Computed values

## TlBiSe2 in R-3m
r2SCAN meta-GGA results
calculated band gap: 0.46 eV

## SnPbP<sub>2</sub> in R3m, no. 160
HSE06@PBE results
calculated band gap: 0.88 eV

## antifluorite dimagnesium carbide, under uniaxial strain of -2.4% in the [001] direction
DFT (PBEsol) results
calculated band gap: 0.56 eV

## MoTi in Pm-3m
DFT (PBE) results
calculated band gap: 0.00 eV

## Al<sub>2</sub>LuLaO<sub>6</sub> in R32, no. 155
DFT (PBEsol) results
calculated band gap: 4.86 eV

## TiAlPbLaO<sub>6</sub> in F-43m, no. 216
PW91 results
calculated band gap: 2.57 eV

## InPS<sub>3</sub> in C2/m, no. 12, keeping the AgPS<sub>3</sub> lattice
HSE06 hybrid DFT results
calculated band gap: 1.93 eV

## WMo3Se8 in P-6m2
rev-vdW-DF2 results
calculated band gap: 0.85 eV

## SnSSe in P-3m1, +1% biaxial strain in the (0001) plane
GW (G0W0@PBE) results
calculated band gap: 1.26 eV
observed: SnSSe (alloy, P-3m1): band gap 1.59 eV (nanostructure, diffuse reflectance)

## VInSe<sub>4</sub> in P2<sub>1</sub>/c, no. 14, FM ordering
HSE06 hybrid DFT results
calculated band gap: 0.00 eV

## TaSi<sub>5</sub>C<sub>6</sub> in P3m1, no. 156, -2.4% (11-20) biaxial strain
DFT-LDA results
calculated band gap: 0.00 eV

## PbAu<sub>2</sub>Na<sub>2</sub>Ge in Cm, no. 8
DFT (PBE) results
calculated band gap: 0.00 eV